formula; symmetry; case; observed; method; remark; result
ordered W0.5Mo0.5S2; -; atomically thin sheet; -; PBEsol; -; electron affinity 4.06 eV
MgGeN2; P3m1, #156; (11-20) face, slab thickness = 6.4 Å; -; PBEsol; -; surface energy 1.24 J/m²
ordered Ba0.5Sr0.5FCl; Imma, #74; -; -; SevenNet-l3i5 (machine-learned potential); -; bulk modulus 40 GPa
Mg2SnSiN4; I-4; (100) surface, 4.7 Å film; -; PBE; -; electron affinity 3.68 eV
KGaF4; I-4m2, #119; (100) face, slab thickness = 14.9 Å; -; PBEsol; -; ionization energy 8.55 eV
NbSe2; P6_3/mmc, #194; atomically thin sheet, layer number N = 1; -; PBE; -; work function 4.96 eV
GeSc2Te4; I-4m2, #119; Sn at the Sc position (site 2 of 2), 1 of 10 replaced; -; PBE; -; "lattice constant a 5.942 Å; lattice constant c 11.83 Å; mean distance from the doped site to its 6 nearest neighbours 3.106 Å; change in volume per atom 1.387 %"
ordered Sn0.25Si0.75C; Amm2, #38; As at the C position (next to 2 Si and 2 Sn), 1 of 16 replaced; -; PBEsol; -; "lattice constant a 3.230 Å; lattice constant b 6.531 Å; lattice constant c 9.218 Å; mean distance from the doped site to its 4 nearest neighbours 2.310 Å; change in volume per atom 4.364 %"
Al3NP2; P3m1, #156; neutral Li interstitial, 24-atom supercell, referenced to the pure elements; -; PBEsol; -; formation energy -0.33 eV
ZrGeO4; Cmmm, #65; -; ZrGeO4 (I41/a): highest zone-centre phonon 802 cm⁻¹ (powder, Raman spectroscopy); MACE-MPA-0 (machine-learned potential); without LO-TO splitting; highest zone-center phonon 742 cm⁻¹
Mn3Co3As2P; P-6, #174; -; -; PBE; -; formation energy -0.38 eV per atom
ordered Sn0.5Ge0.5O2; P2/c, #13; (001) face, slab thickness = 7.6 Å; -; HSE06; -; calculated band gap 2.31 eV
half-Heusler ScPtSb; -; Zr at the Sc position, 1 of 16 replaced; -; PBE; doubtful: it includes the strain energy of another functional's geometry; substitution energy 1.18 eV
GaVC2; R3m, #160; -; -; vdW-DF-cx; -; "calculated widest gap near the Fermi level 0.554 eV; calculated gap between filled and empty levels 0.554 eV"
NbW2Mo; Cmm2, #35; -; -; PBE; -; calculated band gap 0.00 eV
SiC3; R3m, #160; N at the C position (next to 3 C and 1 Si), -0.75% biaxial strain in the (0001) plane (cubic {111}), 1 in 21 substituted; -; revPBE; -; "net spin moment of the cell 1 μB; largest spin moment on one atom 0.253 μB"
chalcopyrite ZnSnP2; -; (110) face, slab thickness = 4.0 Å; ZnSnP2 (chalcopyrite, I-42d): band gap 1.45 eV (300 K, direct, undoped); rev-vdW-DF2; -; calculated smallest direct gap 1.467 eV
Co2NiSi6; P-3m1, #164; Mn at the Co position, 25% Mn-doped; -; PBE; doubtful; net spin moment of the cell 1.393 μB
ordered InTe0.25Se0.25S0.5; Cm, #8; -; -; SevenNet-l3i5+D3(BJ) (machine-learned potential); -; lowest optical phonon at the zone centre (negative if imaginary) 33.05 cm⁻¹
Ir3Pt; Pmmn, #59; Au at the Pt position, 25% Au-doped; -; PBEsol; -; density of states within about 0.4 eV of the Fermi level 1.085 states/eV per atom
InTe; R3m, #160; -; InTe (tetragonal, I4/mcm): electron mass 0.09 m_e; vdW-DF-cx; doubtful: the gap is so narrow that the bands may be inverted; electron effective mass 0.05 electron masses
La2Ni2In; P4/mbm, #127; (101) face, slab thickness = 6.9 Å; -; PBE; -; "mean distance to the nearest neighbour 2.685 Å; distance between the film's outermost nuclei 6.060 Å; shortest distance between two atoms 2.495 Å"
MgTaNbO6; P-42_1m, #113; (100) face, slab thickness = 9.5 Å; -; SCAN; -; ionization energy 8.31 eV
RbTiPBr2; P-6m2, #187; -; -; PET-OMat-S (machine-learned potential); -; bulk modulus 35 GPa